According to MACE-MPA-0 (machine-learned potential), tetragonal Co2ZrTi2 (I4/mmm, no. 139) (remark: doubtful: it relaxed to a cell whose proportions differ from the given one's by over 8%) has a V/N of 16 Å³ per atom.
At the HSE06 level, hexagonal praseodymium(III) oxide (P6/mmm, no. 191) shows a theoretical band-gap energy of 1.1 eV. As measured, Pr2O3 (phase not stated) has a band gap of 3.8 eV.
At the HSE06@PBE level, an ultrathin sheet of ordered Hf0.5Zr0.5Se2 (in-plane strain: +1%, biaxial) shows a theoretical band-gap energy of 1.5 eV.
At the PET-MAD-S 1.6 (machine-learned potential) level, trigonal ordered Sn0.25Si0.25Ge0.5 (P3m1, no. 156) (ε = +3.6% along [1-100], all other strain components zero) shows a strain energy E_s of 10.02 meV/atom and a uniaxial normal stress (compression negative) of 3.545 GPa.
According to GFN1-xTB (tight binding), rock-salt lead telluride (uniaxial strain ε = +1.5% along [001]) has a V/N of 31 Å³ per atom. When unstrained PbTe (Fm-3m) is measured, the volume is 33.73 Å³/atom (diffraction).
At the PET-OMat-S (machine-learned potential) level, trigonal ordered Ge0.625Sn0.375 (P3m1, no. 156) ((11-20) in-plane biaxial strain of -3%, no out-of-plane cell relaxation) shows a strain energy E_s of 19.92 meV/atom and a mean biaxial stress (tension positive) of -3.979 GPa.
According to GLLB-SC, cubic BaTiO3 (Pm-3m) (-4.5% biaxial strain in the (110) plane) has a conduction-band effective mass of 0.66 m_e. Experiment gives unstrained BaTiO3 (phase not stated) an electron mass of 10 m_e (smallest effective mass, slightly oxygen-deficient).
According to PBE+D3, cubic cesium silver indium bromide (remark: doubtful: the gap is so narrow that the bands may be inverted) has a directionally averaged hole effective mass (harmonic mean) of 0.513 m_e.
According to PET-OMAD-S (machine-learned potential), rhombohedral ZnGePAs (R3m, no. 160) (under biaxial strain of -1% in the (0001) plane) has a strain energy E_s of 1.842 meV/atom and a mean biaxial stress (tension positive) of -1.409 GPa.
According to PBE, tetragonal VFeNiSi (I-4m2, no. 119) (pressure: 4 GPa) has a net magnetization of 0.0 μB/atom.
According to rVV10, orthorhombic iron telluride (Cmcm, no. 63) (same cell size and shape as VTe) has a net magnetization of 0.0 μB/atom.
According to optB88-vdW, trigonal TaWS2Se2 (P3m1, no. 156) (ε = +1.5% along [11-20], all other strain components zero) has a theoretical band-gap energy of 0.0 eV.
According to revPBE+D3(BJ), tetragonal ordered CdSe0.8Te0.2 (I-4m2, no. 119) has an elastic modulus C13 of 43.83 GPa, an elastic modulus C33 of 55.44 GPa, an elastic modulus C44 of 16.85 GPa, a ν_H of 0.387, an isotropic aggregate V_P of 3.371 km/s and a transverse wave speed c_T in a polycrystalline solid of 1.448 km/s.
According to PBE, trigonal CaGaSnH (P3m1, no. 156) (remark: without LO-TO splitting) has a highest Γ-point phonon frequency of 1222 cm⁻¹.
At the r2SCAN+D3(BJ) level, monoclinic ordered PtS0.5Se1.5 (Pm, no. 6) (Pm ordered phase, 42% dissimilar pairs) shows a N(E) within ~0.4 eV of E_F of 0.151 states/eV per atom and an energy difference ΔE with respect to the P2/m ordered configuration of 0.836 meV/atom.
According to PET-OMat-S (machine-learned potential), tetragonal HgZn2SeTe2 (I-4m2, no. 119) has a V/N of 30 Å³ per atom.
At the PBE level, LiPN2 (I-42d) shows a V/N of 10 Å³ per atom. When it is measured, the volume is 9.31 Å³/atom (diffraction).
At the rigid-ion Morse (force field) level, orthorhombic zirconium germanate (Pmn21, no. 31) ((100) in-plane biaxial strain of +3%, no out-of-plane cell relaxation) shows a strain energy E_s of 35.87 meV/atom and a mean biaxial stress (tension positive) of 15.93 GPa.
At the GLLB-SC level, orthorhombic ordered Sn0.5Si0.5O2 (C2221, no. 20) shows a theoretical band-gap energy of 6.0 eV.
According to PBE, orthorhombic Ti3NbCo12 (Cmmm, no. 65) (under biaxial strain of -2.25% in the (010) plane) has a N(E) within ~0.4 eV of E_F of 1.148 states/eV per atom.
According to RPBE, tetragonal YMn2Ge2C (P4/mmm, no. 123) (ferromagnetic (001) sheets with alternating magnetization) has a theoretical band-gap energy of 0.0 eV.
According to HSE06, HgZnS2 (R3m) has a theoretical band-gap energy of 1.2 eV.
According to MACE-MPA-0 (machine-learned potential), tetragonal HfCrC2 (P4/mmm, no. 123) (remark: not the ground state) has a lowest zone-centre optic mode frequency (negative when imaginary) of -226.7 cm⁻¹.
According to PBE+D3(BJ), trigonal ordered In0.5Ga0.5S (P-3m1, no. 164) has a formation energy per atom of -0.6 eV/atom.